DFT results

orthorhombic Hg3S2Se (Cmc21) | DFT-HSE06 (remark: doubtful: the gap is so narrow that the bands may be inverted) | electron band mass 0.03 m_0
orthorhombic GaAsO4 (Cmmm) | PET-OMAD-S (machine-learned potential) | volume 9.8 Å³/atom; vs lab value: GaAsO4 (P3121): volume 13.63 Å³/atom (293 K, diffraction)
monoclinic Rh10RuFe (C2/m) | PBEsol+SOC (remark: not the ground state) | magnetization M 0.27 Bohr magnetons per atom
TaNbCu3Al3 (P4mm), +3% biaxial strain in the (001) plane | DFT-HSE06 | lowest q = 0 optical phonon frequency ν_opt (minus sign if imaginary) 109.7 cm^-1
monoclinic WNiB2 (Pm) | DFT (LDA) | volume 9.1 Å³/atom
trigonal Hg3Se2Te (P3m1) | MS-B86bl | heat of formation -0.18 eV per atom
orthorhombic TiLi2O3 (Imm2) | DFT-r2SCAN | heat of formation -2.92 eV per atom; vs lab value: TiLi2O3 (C2/c): formation enthalpy -1670 kJ/mol, or -2.885 eV/atom
Ta3NbW4 (P4/mmm) | vdW-DF3-opt1 | heat of formation -0.10 eV per atom
tetragonal Pd3YMg2 (P4/mmm) | PET-MAD-S 1.6 (machine-learned potential) | bulk modulus B 83 GPa
monoclinic Bi4CaSrO8 (Cm), under biaxial strain of -1.2% in the (100) plane | rVV10 (remark: without LO-TO splitting) | highest Γ-point phonon frequency 625 cm^-1
orthorhombic OsP4 (C2221) | DFT-PBEsol | bulk modulus B 175 GPa
rhombohedral Sn5S4Te (R-3m) | PET-OMat-S (machine-learned potential) | volume 26.4 Å³/atom